Simulation summary

1. BaS6SrZr2 (P-6m2), under 1 GPa: PBE volume change -2.235 %
2. SrCaO2 (R-3m): rigid-ion Morse (force field) bulk elastic modulus 95 GPa
3. HfN3NbZr (P-3m1): revPBE (remark: doubtful: it includes the strain energy of another functional's geometry) formation energy per atom -1.3 eV per atom
4. Cr3Si-type Nb3Sb, (111) in-plane biaxial strain of +2%: rev-vdW-DF2 volume per atom 19 Å³ per atom; vs lab value: unstrained Nb3Sb (Pm-3n): volume = 18.19 Å³/atom (diffraction)
5. TiTaAlC (P-3m1), +3% biaxial strain in the (0001) plane, other dimensions held: rev-vdW-DF2 density of states N(E) averaged over approximately EF ± 0.2 eV 0.306 states/eV per atom
6. GePbSe3 (P3m1), (0001) in-plane biaxial strain of -3%: rVV10 unit cell dimension a 3.882 Å, unit-cell edge length c 9.836 Å, D_calc 6.685 g/cm^3, average nearest-neighbor distance 2.752 Å, shortest Se nearest-neighbour distance 2.680 Å, distance from Se to its farthest first-shell neighbor 2.825 Å
7. c-BN, (001) in-plane biaxial strain of -2.4%: r2SCAN volume per atom 6 Å³ per atom; vs lab value: unstrained BN (F-43m): volume = 5.91 Å³/atom (diffraction)
8. Y3GaN4 (P3m1), at 8 GPa: PBE0@PBE calculated bandgap energy 2.3 eV
9. beta-F2Pb: LDA effective mass of electrons 0.66 m_0
10. ordered Ta0.25Nb0.75O2 (C2/m), +2% [100] uniaxial strain: PBE volume per atom 12 Å³ per atom
11. Al6CoCu2 (P-3m1): rVV10 (remark: doubtful: it includes the strain energy of another functional's geometry) formation energy per atom -0.2 eV per atom
12. NiAs-type AlAs (P63/mmc): revTPSS volume per atom 18 Å³ per atom; vs lab value: AlAs (F-43m): volume = 22.67 Å³/atom (diffraction)
13. Al2Ni (Immm), biaxially strained by -2.4% in the (001) plane, cell otherwise fixed: PBEsol density of states N(E) averaged over approximately EF ± 0.2 eV 0.277 states/eV per atom, average electron speed at the Fermi level 7.406 10⁵ m/s, E_strained − E_unstrained 14.03 meV/atom, direction-averaged in-plane stress σip (positive for tension) -7.447 GPa
14. CaO3Ti (Pm-3m), constrained to the PbTiO3 lattice: GW (G0W0 from LDA) calculated lowest direct band-gap energy E_dir 3.803 eV; vs lab value: unstrained CaO3Ti (orthorhombic perovskite, Pnma): smallest direct gap = 3.5 eV (Gamma-Gamma, approximate)
15. Rb2Ni2Ta4O13 (C2/m): PBE+U maximum spin magnetic moment on a single atom 1.800 Bohr magnetons
16. C40 CrSi2 (P6222), at 4.5 GPa: PET-OMAD-S (machine-learned potential) lowest zone-center optical phonon frequency (negative if imaginary) 194.4 cm^-1